First-principles data

Ba2ZnTeO6 (I4/mmm), point defect K_{Ba}, 1 in 6 | PBEsol | a-axis lattice constant: 5.740 angstrom | unit cell dimension c: 8.163 angstrom | average distance from the dopant site to its 12 nearest neighbors: 2.903 angstrom | relative change in volume per atom: -0.346 %
CuCrS2 (R3m) | r2SCAN | a-axis lattice constant: 3.512 angstrom | unit cell dimension c: 18.35 angstrom [lab value: a = 3.48, c = 18.697 Å (synchrotron powder diffraction)]
Pt2Al3 (P-3m1), point defect Ga_{Al} (6-fold site), 1 in 18 | PBE | a-axis lattice constant: 4.238 angstrom | unit cell dimension c: 5.248 angstrom | average distance from the dopant site to its 6 nearest neighbors: 2.613 angstrom | relative change in volume per atom: 0.231 %
Cr3Ga (Pm-3n), point defect Mn_{Cr}, 1 in 24 | PBEsol (remark: doubtful) | a-axis lattice constant: 4.531 angstrom | average distance from the dopant site to its 14 nearest neighbors: 2.631 angstrom | relative change in volume per atom: -0.243 %
CoPtSi4 (R-3m) | PBE | a-axis lattice constant: 3.898 angstrom | unit cell dimension c: 19.83 angstrom
Tl3AsSe3 (R3m), point defect Zn_{Tl}, 1 in 12 | r2SCAN | a-axis lattice constant: 10.01 angstrom | unit cell dimension c: 7.318 angstrom | average distance from the dopant site to its 3 nearest neighbors: 2.447 angstrom | relative change in volume per atom: -0.647 %
Ti2MnCo (Fm-3m) | PBEsol | a-axis lattice constant: 5.852 angstrom
ZrNbC2 (R-3m) | PBE | a-axis lattice constant: 3.236 angstrom | unit cell dimension c: 15.91 angstrom | density ρ: 7.186 g/cm3 | average nearest-neighbor distance ⟨dNN⟩: 2.274 angstrom | shortest interatomic distance d_min: 2.256 angstrom
Au2CuSn3 (P-31m), point defect Ga_{Au} (site 1 of 3), 12.5% Ga | PBE | a-axis lattice constant: 7.578 angstrom | unit cell dimension c: 5.411 angstrom | average distance from the dopant site to its 8 nearest neighbors: 2.832 angstrom | relative change in volume per atom: 0.535 %
CdZn2In2O6 (R3m), point defect Mg_{Zn} (site 1 of 2), 1 in 8 | PBE | a-axis lattice constant: 3.493 angstrom | unit cell dimension c: 43.62 angstrom | average distance from the dopant site to its 4 nearest neighbors: 2.071 angstrom | relative change in volume per atom: -0.113 %
WSSe (Imm2) | PBE+D3(BJ) | a-axis lattice constant: 3.217 angstrom | b-axis length: 25.04 angstrom | unit cell dimension c: 5.560 angstrom | density ρ: 8.744 g/cm3 | average nearest-neighbor distance ⟨dNN⟩: 2.447 angstrom | average interlayer spacing: 6.261 angstrom
InAlO3 (R3c) | PBE | a-axis lattice constant: 5.197 angstrom | unit cell dimension c: 13.52 angstrom | density ρ: 5.981 g/cm3 | average nearest-neighbor distance ⟨dNN⟩: 1.950 angstrom | average distance from Al to its 6 nearest neighbors: 1.960 angstrom